At the PET-MAD-S 1.6 (machine-learned potential) level, Sn3Si (R3m) shows an average volume per atom of 31.4 Å3/atom.
According to PET-MAD-S 1.6 (machine-learned potential), Ca12N4As3P (Pm) has an average volume per atom of 21.2 Å3/atom.
At the LDA+U level, NaLiCu2O4 (P-1, triclinic) (remark: doubtful: it relaxed to a cell whose proportions differ from the given one's by over 8%) shows an average volume per atom of 9.6 Å3/atom.
At the r2SCAN level, La3Ac (Pm-3m, cubic) shows an average volume per atom of 39.1 Å3/atom.
At the PET-MAD-S 1.6 (machine-learned potential) level, HfSn3S5Se2Te (P1, triclinic) shows an average volume per atom of 25.6 Å3/atom.
At the AM05 level, AlIn2GaTe4 (I222) shows an average volume per atom of 29.4 Å3/atom.
At the r2SCAN level, NaCl-type yttrium monobismuthide shows an average volume per atom of 31.6 Å3/atom.
At the PBE+D3(BJ) level, BiTeCl (P63mc) shows an average volume per atom of 32.2 Å3/atom.
According to PBEsol, NaZnAs (P4/nmm, tetragonal) has an average volume per atom of 19.9 Å3/atom.
Experimentally, SrCaSn (Pnma) has a volume of 35.12 Å³/atom (diffraction). At the PBEsol level, SrCaSn (Pnma, orthorhombic) shows an average volume per atom of 33.8 Å3/atom.
At the PET-OMat-S (machine-learned potential) level, K2Pb3P (R-3m, rhombohedral) (remark: doubtful: it relaxed to a cell whose proportions differ from the given one's by over 8%) shows an average volume per atom of 33.1 Å3/atom.
At the EAM (force field) level, TiCuAl4 (Amm2, orthorhombic) shows an average volume per atom of 16.1 Å3/atom.
According to PBE, Cd2Zn3Se2Te3 (R3m, rhombohedral) has an average volume per atom of 29.6 Å3/atom.
According to rVV10, CdNiCl4 (C2/m) has an average volume per atom of 22.4 Å3/atom.
According to PBE, GeSiCSn (R3m, rhombohedral) has an average volume per atom of 19.0 Å3/atom.
Measurements on ZnO (P63mc) find a volume of 11.90 Å³/atom (293 K, diffraction). At the LDA level, rock-salt ZnO (Fm-3m) shows an average volume per atom of 9.3 Å3/atom.